Calculated properties

## FSY (#63)
DFT (r2SCAN) results
cell volume per atom: 21 A^3/atom
measured: FSY (P63/mmc): volume = 19.75 Å³/atom (diffraction)

## Ba₂O₅Sc₂ (#55)
hybrid DFT (HSE06) results
cell volume per atom: 16 A^3/atom

## CaYNi (Cmcm)
DFT (r2SCAN) results
cell volume per atom: 27 A^3/atom

## Na2ReO3 (P63/mcm)
DFT (r2SCAN) results
cell volume per atom: 13 A^3/atom

## Al₂CuKMg₂₈O₃₂ (#65), no spin
r2SCANh results
cell volume per atom: 9 A^3/atom

## Bi₈Ge₇PbSe₂₀ (#156)
r2SCAN+rVV10 results
cell volume per atom: 26 A^3/atom

## AlAsCu₂Mg₂₈O₃₂ (#65), no spin
r2SCANh results
cell volume per atom: 9 A^3/atom

## Na₂O₃Si (#36)
DFT (r2SCAN) results
cell volume per atom: 13 A^3/atom
measured: volume = 12.58 Å³/atom (diffraction)

## Cu63Sn (Fm-3m)
DFT (r2SCAN) results
cell volume per atom: 12 A^3/atom

## BrScSe₂ (#11)
vdW-DF-cx results
cell volume per atom: 24 A^3/atom

## INdS (#166)
r2SCAN+rVV10 results
cell volume per atom: 34 A^3/atom

## Al₄Ca (#139)
DFT (r2SCAN) results
cell volume per atom: 21 A^3/atom

## BaCo₂O₈P₂ (#147)
r2SCAN+U results
cell volume per atom: 15 A^3/atom
measured: volume = 15.01 Å³/atom (diffraction)

## BaCuSn₃ (#65)
DFT (r2SCAN) results
cell volume per atom: 28 A^3/atom

## Ba₃O₅V (#140)
r2SCAN+U+rVV10 results
cell volume per atom: 17 A^3/atom

## CaCd₄La (#44)
DFT (r2SCAN) results
cell volume per atom: 27 A^3/atom

## In₄S₉Sb₂ (#11)
r2SCAN+rVV10 results
cell volume per atom: 24 A^3/atom

## Al₃LiTi₂ (#123)
DFT (r2SCAN) results
cell volume per atom: 16 A^3/atom

## NbPd₄₀Sn₈Y₇ (#139)
DFT (r2SCAN) results
cell volume per atom: 18 A^3/atom

## SbSn₅Te₄ (#87)
r2SCAN+rVV10 results
cell volume per atom: 31 A^3/atom

## La3In5O12 (Ia-3d)
hybrid DFT (HSE06) results
cell volume per atom: 15 A^3/atom

## Ag₂Al₃Ca (#191)
DFT (PBEsol) results
cell volume per atom: 19 A^3/atom

## Ba₁₆Hf₃O₄₈SiTi₁₂ (#8), no spin
hybrid DFT (HSE06) results
cell volume per atom: 13 A^3/atom

## Ca2PI (R-3m)
DFT (r2SCAN) results
cell volume per atom: 30 A^3/atom
measured: volume = 29.75 Å³/atom (diffraction)

## In3AsO7 (C2221)
DFT (r2SCAN) results
cell volume per atom: 11 A^3/atom

## BaGeO₆Te (#149)
r2SCAN+rVV10 results
cell volume per atom: 15 A^3/atom

## O₇Si₂Sn₂ (#2)
DFT (r2SCAN) results
cell volume per atom: 13 A^3/atom

## Ti3InC (Cmcm), no spin
DFT (r2SCAN) results
cell volume per atom: 15 A^3/atom

## OS₂Y₂ (#14)
DFT (r2SCAN) results
cell volume per atom: 19 A^3/atom
measured: volume = 19.20 Å³/atom (293 K, diffraction)

## OSc₆Zr₂ (#12)
DFT (r2SCAN) results
cell volume per atom: 21 A^3/atom

## PtPu₅Ru₂ (#140)
DFT (r2SCAN) results
cell volume per atom: 22 A^3/atom

## N₄O₂Ti₉ (#165)
DFT (r2SCAN) results
cell volume per atom: 11 A^3/atom